First-principles data

## InScO3 in R3c, (11-20) surface, 8.2 Å film
DFT-LDA results
electron affinity χ: 4.93 eV

## WMoN2 in P3m1, (11-20) surface, 4.4 Å film
DFT (PBEsol) results
vacuum work function: 3.72 eV

## ordered W₀.₅Mo₀.₅Ge₀.₅Si₁.₅ in P4mm
DFT-LDA results
electronic density of states near the Fermi level (within about 0.4 eV): 0.158 states/eV per atom

## Hf₂ZrS₆ in C2/m, two-dimensional structure, 1 layer
PBE+D3(BJ) results
remark: doubtful
electron band mass: 0.44 mₑ

## In₃P₂Sb in I-4m2, (100) surface, 6.5 Å film
DFT (PBEsol) results
electron affinity χ: 4.66 eV

## ordered SnSi₁.₅Ge₀.₅C₂ in P3m1
revPBE results
electronic density of states near the Fermi level (within about 0.2 eV): 0.104 states/eV per atom

## rock-salt AgCl
DFT-LDA results
theoretical VBM–CBM gap: 0.63 eV
measured: band gap 3.2 eV (rock-salt, 300 K, indirect)

## CrPCl in P3m1, sheet, 2 layers
DFT-LDA results
energy of cleavage: 0.46 J m-2

## NaLaO₂ in I4₁/amd
MACE-MPA-0 (machine-learned potential) results
V/N: 16.6 A^3/atom

## CrGaO₃ in R32, Fᵢ⁰ defect, 40-atom cell, from the pure elements
DFT (PBEsol) results
formation enthalpy: 0.32 eV

## Bi₂Se₃ in Pnma
PET-OMat-S (machine-learned potential) results
formation energy per atom: -0.35 eV per atom
measured: Bi2Se3 (R-3m): formation enthalpy -139.95 kJ/mol

## CoNi₃Si₈ in Cmmm, V_Si⁰ defect (next to 2 Co, 2 Ni and 6 Si), 24-atom cell
DFT (PBE) results
electronic density of states near the Fermi level (within about 0.4 eV): 0.282 states/eV per atom

## 6R-TaS₂ in R3m, two-dimensional structure, 1 layer
r²SCAN+D3(BJ)-ATM+SOC results
vacuum work function: 6.02 eV
measured: TaS2 (P63/mmc): work function 5.6 eV

## Ti₄W₂NbMoSi₈ in Amm2
PET-OMAD-S (machine-learned potential) results
shear sound speed (polycrystalline): 3.190 km s⁻¹
Debye characteristic temperature from elastic data: 435.6 K

## W3MoO8 in Imm2
DFT-LDA results
directionally averaged hole effective mass (harmonic mean): 0.456 mₑ

## BN, sheet
HSE06 hybrid DFT results
electron affinity χ: 1.00 eV

## ordered Al₀.₇₅In₀.₂₅ in Pm-3m
DFT (PBEsol) results
theoretical VBM–CBM gap: 0.00 eV

## K₂MgMnF₆ in C2/m, (110) surface, 9.3 Å film
PET-OMat-S (machine-learned potential) results
remark: doubtful: the cells may differ in a second way, such as a distortion that only some of them made, so their differences needn't come from the stated change
γ_surf: 0.36 J m-2

## Sc₇Cl₁₀ in C2/m, P_Cl defect (site 2 of 5), 1 in 20
r2SCAN meta-GGA results
electronic density of states near the Fermi level (within about 0.4 eV): 0.503 states/eV per atom

## ZrSiC₂ in P3m1
HSE06 hybrid DFT results
theoretical VBM–CBM gap: 1.83 eV

## Ag₇Au₅In₂Sn₂ in I-42m
PET-MAD-S 1.6 (machine-learned potential) results
formation energy per atom: -0.04 eV per atom

## BaPSe₃ in P2₁/c, (010) surface, 16.3 Å film
PBE+D3 results
vacuum work function: 4.32 eV

## sphalerite ZnTe, Se_Te defect, 1 in 16
r2SCAN meta-GGA results
substitutional energy: -0.42 eV

## Te in Cmmm
DFT-LDA results
electronic density of states near the Fermi level (within about 0.2 eV): 0.546 states/eV per atom
mean magnitude of the group velocity on the Fermi surface: 16.12 10⁵ m/s